Calculated properties

PBEsol run on NaTl-type LiIn (remark: doubtful: it includes the strain energy of another functional's geometry) finished: energy of formation = -0.30 eV per atom
LDA run on BaSn2PAs [P4mm] finished: computed band gap = 0.00 eV
BLYP+U run on La2FeAlO6 [R-3], (0001) biaxial strain, ε = +1.5% (remark: not the ground state) finished: net moment = 0.50 μB per atom
PBEsol run on Ru3AuAlB7 [Pm], (001) biaxial strain, ε = +2% finished: volume = 10.2 Å³ per atom
LDA run on ordered Sn0.25Ge0.75 [P3m1], uniaxial [0001] strain of -0.5% finished: computed band gap = 0.00 eV
PBE+D3(BJ) run on nevskite (BiSe) [P-3m1] finished: volume = 29.0 Å³ per atom [experimental value: BiSe (Fm-3m): volume 26.87 Å³/atom (diffraction)]
HSE06@PBE run on spinel CdY2Se4 [Fd-3m], +1.5% shear strain between [110] and [001] finished: computed band gap = 1.46 eV
r2SCAN run on BaMnPb2 [I4/mmm] finished: net moment = 0.00 μB per atom
optB88-vdW run on Sn2GeSeTe2 [P-3m1] finished: shear modulus (Hill average) = 29.74 GPa, Young's modulus (Hill average) = 72.49 GPa, elastic constant C11 = 80.36 GPa, elastic constant C12 = 18.30 GPa, elastic constant C13 = 30.19 GPa
LDA run on cubic perovskite barium titanate finished: mean electron mass = 0.53 electron masses [experimental value: BaTiO3 (P4mm): electron mass 6.5 m_e]
BLYP run on B2 TiCo [Pm-3m] finished: density of states within about 0.2 eV of the Fermi level = 0.989 states/eV per atom, mean Fermi velocity = 3.169 10⁵ m/s, spin polarisation near the Fermi level = 33.97 %, largest spin moment on one atom = 0.895 μB
PBE run on ordered W0.5Mo0.5N [P-3m1], -1.5% biaxial strain parallel to (0001), zero out-of-plane strain finished: mean distance to the nearest neighbour = 2.168 Å, shortest distance from N to its first shell of neighbours = 2.166 Å, longest distance from N to its first shell of neighbours = 2.173 Å
LDA run on 1T-titanium diselenide [P-3m1] finished: volume = 19.7 Å³ per atom [experimental value: volume 21.80 Å³/atom (diffraction)]
PBE+D3(BJ) run on chalcopyrite copper gallium sulfide [I-42d] finished: computed smallest direct gap = 0.583 eV [experimental value: band gap 2.4 eV (chalcopyrite, 300 K)]
PBEsol run on InSb3Se4Te2, free-standing 2D crystal (remark: doubtful) finished: ionization potential = 5.38 eV
PBE+D3(BJ) run on LiC [Immm], (001) biaxial strain, ε = +3% finished: lowest optical phonon at the zone centre (negative if imaginary) = 304.0 cm⁻¹